Compound  Space group  Case  Theory  Remark  Result  experiment
cubic CsGeI3  Pm-3m  -  rev-vdW-DF2  without LO-TO splitting  highest zone-center phonon 68 cm⁻¹  -
Nb$_{3}$W$_{3}$C$_{4}$  P4mm  at 2.5 GPa  PBEsol  -  density of states within about 0.2 eV of the Fermi level 0.389 states/eV per atom  -
ZrWMo$_{2}$S$_{8}$  Pmm2  +1% uniaxial strain along [100]  PBE+D3(BJ)  -  lattice constant a 3.261 Å; lattice constant b 11.97 Å; lattice constant c 5.620 Å; density 5.475 g/cm³; mean distance to the nearest neighbour 2.425 Å; shortest distance from S to its first shell of neighbours 2.409 Å  -
Li$_{2}$IrCd  F$\bar{4}$3m  -  optB86b-vdW  without LO-TO splitting  highest zone-center phonon 372 cm⁻¹  -
CsAuTe  Pmma  -3.6% biaxial strain in the (001) plane  GW (G0W0@LDA)  -  computed smallest direct gap 1.779 eV  -
α-quartz SiO$_{2}$  P3$_{2}$21  +1.6% biaxial strain in the (0001) plane  PET-OMat-S (machine-learned potential)  -  energy relative to the unstrained cell 1.895 meV/atom; mean in-plane stress, positive in tension 1.445 GPa  -
Li$_{6}$PBi  P$\bar{6}$m2  -  PBE  -  lowest optical phonon at the zone centre (negative if imaginary) 78.47 cm⁻¹  -
Li$_{8}$TiGeO$_{8}$  Amm2  on the lattice of Li8SiGeO8  PBEsol+U  -  computed smallest direct gap 4.572 eV  -
CrB-type HfAl  Cmcm  at 10 GPa  r²SCAN  -  longest distance from Hf to its first shell of neighbours 3.204 Å; change in volume -6.713 %  -
Ta$_{2}$ZrN$_{3}$  P$\bar{6}$2m  -  r²SCAN  -  formation energy -1.43 eV per atom  -
ordered Hf$_{0.75}$Ti$_{0.25}$N  R$\bar{3}$m  +2.4% biaxial strain in the (10-10) plane  LDA  -  computed band gap 0.00 eV  -
hexagonal LaH$_{3}$O$_{3}$  -  -  PBE  -  density 4.335 g/cm³; mean distance to the nearest neighbour 1.202 Å; lattice constant a 6.610 Å; lattice constant c 3.845 Å; mean distance from the La site to its 15 nearest neighbours 2.727 Å  density 4.45 g/cm³ (hexagonal), a = 6.52, c = 3.86 Å (hexagonal)
AlCu$_{3}$  Pmm2  -  vdW-DF  -  computed band gap 0.00 eV  -
SnGeO4  -  sheet, +0.8% uniaxial strain along a shortest lattice vector  PBEsol  -  energy relative to the unstrained cell 0.633 meV/atom; uniaxial stress, positive in tension 1.071 N/m  -
NbSe2  -  sheet  AM05  -  formation energy -0.88 eV per atom  -
ordered Mg$_{0.2}$Cd$_{0.8}$Te  I$\bar{4}$m2  -  PBEsol  -  electron effective mass 0.08 electron masses  -
Bi$_{2}$TiFeO$_{6}$  Amm2  -3% biaxial strain in the (001) plane  PBE  -  lattice constant a 6.945 Å; lattice constant b 6.139 Å; lattice constant c 7.213 Å; density 6.671 g/cm³; mean distance to the nearest neighbour 1.932 Å; shortest distance from Ti to its first shell of neighbours 1.808 Å  -
ordered In$_{0.5}$Ga$_{0.5}$As$_{0.5}$Sb$_{0.5}$  Pmm2  -  LDA  -  shear modulus (Hill average) 29.71 GPa; Young's modulus (Hill average) 75.88 GPa; Poisson's ratio (Hill average) 0.277; Vickers hardness (empirical estimate) 4.486 GPa; longitudinal speed of sound in a polycrystal 4.108 km/s; transverse speed of sound in a polycrystal 2.281 km/s  -
AlGa2N3  P3m1  -  LDA  -  computed smallest direct gap 2.570 eV  AlGa2N3 (alloy, P63mc): band gap 4.09 eV (film, photoluminescence peak)
beta-Nb$_{2}$N  -  -  PBEsol  -  volume 13.2 Å³ per atom  -
K$_{4}$PbTe$_{3}$  I4/mcm  -  LDA  -  formation energy -0.82 eV per atom  -
SnZnO$_{2}$  P4mm  -  HSE06@PBE  -  computed band gap 2.17 eV  -
TiWSi$_{4}$  Amm2  -2.4% biaxial strain in the (001) plane  PBEsol  doubtful  energy relative to the unstrained cell 14.53 meV/atom  -
AuSbCl2I2  P3m1  at 3 GPa  r²SCAN  -  density of states within about 0.2 eV of the Fermi level 0.447 states/eV per atom  -
vacancy-ordered double perovskite Rb2SnBr6  Fm-3m  on the lattice of K2SnBr6  HSE06@PBE  -  computed band gap 2.13 eV  -
MgMnTe2  P3m1  -  PBEsol  not the ground state; doubtful  electron effective mass 2.73 electron masses  -
ordered Sn$_{0.25}$Ge$_{0.5}$Si$_{0.25}$O$_{2}$  Imm2  at 8 GPa  mBJ  -  computed smallest direct gap 4.025 eV  -
TaO$_{2}$  P6$_{3}$/mmc  -  r2SCAN+D3(BJ)-ATM  -  computed band gap 0.00 eV  TaO2 (P42/mnm): band gap 0.3 eV (film, spectroscopic ellipsometry)
V2H  I41/amd  -2% biaxial strain in the (001) plane  MACE-MPA-0 (machine-learned potential)  -  volume 9.6 Å³ per atom  -
InTe  -  ultrathin sheet, -1% biaxial strain in its plane  PBE  -  energy relative to the unstrained cell 1.612 meV/atom; mean in-plane stress, positive in tension -0.556 N/m  -
GdAgAl$_{3}$  I4mm  -  PBEsol  -  density 5.901 g/cm³; mean distance to the nearest neighbour 2.632 Å; lattice constant a 4.177 Å; lattice constant c 11.16 Å; mean distance from the Ag site to its 5 nearest neighbours 2.541 Å  -
PdCo$_{3}$Si$_{4}$  R3  -  GFN1-xTB (tight binding)  -  lowest optical phonon at the zone centre (negative if imaginary) 121.1 cm⁻¹  -